First-principles data

AlInCu2Se4 (C2) by hybrid DFT (HSE06) (remark: doubtful: it includes the strain energy of another functional's geometry) → energy relative to the ordered I-42m structure -2.615 meV atom⁻¹
Au2InGa2 (P63/mmc), +2% uniaxial strain along [0001] by optB86b-vdW → computed energy gap 0.0 eV
Co2Ag3Ti3 (R-3m), lattice parameters set to Ti3Ag3Pt2 values by DFT (PBEsol) → density of states within about 0.2 eV of the Fermi energy 1.265 states/eV per atom, electron spin polarization in an energy window around EF -7.30 %, highest spin moment of any atom 0.769 μ_B
HfZr2Li3 (I4/mmm) by DFT (r2SCAN) → formation enthalpy 0.4 eV/atom
CoNb (R-3m) by DFT (PBEsol) → net magnetic moment μ 0.4 Bohr magnetons per atom
MoB (I41/amd) by DFT (r2SCAN) → density 8.614 g/cm^3, mean nearest-neighbor separation 2.090 Å, lattice parameter a 3.116 Å, unit cell dimension c 16.96 Å, mean distance d_avg of the 7 nearest atoms from the Mo site 2.346 Å; vs measured: density 8.77 g/cm³ (α, tetragonal), a = 3.11, c = 16.97 Å (α, MoB type)
corundum-type Ta2Mg4O9 (P-3c1), -1.5% (0001) biaxial strain by hybrid DFT (HSE06) → εzz (z normal to the (0001) plane) 0.915 %
W4Ta2Ti (C2/m) by PET-OMAD-S (machine-learned potential) → wavenumber of the lowest-lying optical phonon at the Brillouin zone centre (negative if imaginary) 100.2 cm⁻¹
MnMg2IBr5 (Cm), antiferromagnetic order between adjacent (110) planes by vdW-DF2 → net magnetic moment μ 0.0 Bohr magnetons per atom
Zn2PtGe (P63/mmc) by DFT-LDA (remark: doubtful: it includes the strain energy of another functional's geometry) → formation enthalpy -0.2 eV/atom
Ga3In3N3PAs2 (P1), under an applied pressure of 4.5 GPa by DFT (r2SCAN) → lattice parameter a 6.181 Å, unit cell dimension b 6.312 Å, unit cell dimension c 6.316 Å, density 6.038 g/cm^3, mean nearest-neighbor separation 2.142 Å, minimum first-shell distance around N 1.933 Å
VZr2Si2 (P4/mbm) by PET-OMat-S (machine-learned potential) → formation enthalpy -0.8 eV/atom
C6H14Cl2N2O2Zn (P-1), under an applied pressure of 3 GPa by RS-DDH → computed energy gap 7.2 eV
TaNb3Pt8 (Immm) by DFT (r2SCAN) → mean atomic volume 16 A^3/atom
NbAl4C5 (I4/m) by DFT (r2SCAN) → density 4.325 g/cm^3, mean nearest-neighbor separation 2.126 Å, lattice parameter a 6.787 Å, unit cell dimension c 4.348 Å, mean distance d_avg of the 6 nearest atoms from the Al site 2.152 Å
Co2CaAs2 (I4/mmm) by DFT (PBEsol) → density of states within about 0.2 eV of the Fermi energy 0.568 states/eV per atom, electron spin polarization in an energy window around EF 23.90 %, highest spin moment of any atom 0.607 μ_B; vs measured: ordered moment 0.37 μB (for Co, 10 K, saturation magnetisation)
AgNCO (Pm) by RPA@r2SCAN → energy relative to the ordered Cmcm structure 58.49 meV atom⁻¹
In7Te (Fm-3m), +1.6% uniaxial strain parallel to [111] by optB88-vdW (remark: doubtful: the k-mesh, or the interpolation on it, may be too coarse) → density of states within about 0.2 eV of the Fermi energy 0.388 states/eV per atom
PbAuLa (P63mc) by DFT (r2SCAN) → computed energy gap 0.0 eV
Pt9Zr2Mg (P4/mmm), lattice parameters set to MgTi2Pt9 values by HISS → computed energy gap 0.0 eV
Bi2Sc2Rb2Se (I4/mmm) by DFT (r2SCAN) → lattice parameter a 5.121 Å, unit cell dimension c 18.75 Å, density 5.118 g/cm^3, mean nearest-neighbor separation 2.989 Å
Ta3W13 (Amm2), at 10 GPa by DFT (r2SCAN) → distance from tantalum to the furthest atom in its first coordination sphere 2.769 Å, ΔV/V -3.135 %
Au3Y2Si (Pmm2), +1.5% (100) biaxial strain by vdW-DF-C09 → density of states within about 0.2 eV of the Fermi energy 0.475 states/eV per atom
Cu2CdSnSe3Te (Aem2) by BEEF-vdW (remark: doubtful: it includes the strain energy of another functional's geometry) → formation enthalpy -0.3 eV/atom
Zr3VC2P2 (P-3m1) by PET-MAD-S 1.6 (machine-learned potential) → formation enthalpy -1.1 eV/atom
Sn4Au2Co (C2/m) by MACE-MPA-0 (machine-learned potential) (remark: without LO-TO splitting) → maximum zone-center phonon frequency (no LO-TO splitting) 191 cm⁻¹
In3AlSb2As2 (P3m1) by DFT (PBEsol) → formation enthalpy -0.1 eV/atom
FeRh2Nb (P4/mmm) by hybrid DFT (HSE06) → net magnetic moment μ 0.9 Bohr magnetons per atom
Pt12Mo (Im-3) by PET-OMat-S (machine-learned potential) → bulk elastic modulus 223 GPa
Ga6NP3As2 (Pm) by DFT (r2SCAN) → computed energy gap 0.0 eV
FeMnB8 (P2/m) by DFT-LDA → density of states within about 0.2 eV of the Fermi energy 0.220 states/eV per atom, electron spin polarization in an energy window around EF -7.16 %, highest spin moment of any atom 0.476 μ_B
MoF6 (P-31m), under an applied pressure of 1 GPa by rev-vdW-DF2 → mean atomic volume 14 A^3/atom; vs measured: MoF6 (Pnma) at ambient pressure: volume 14.21 Å³/atom (diffraction)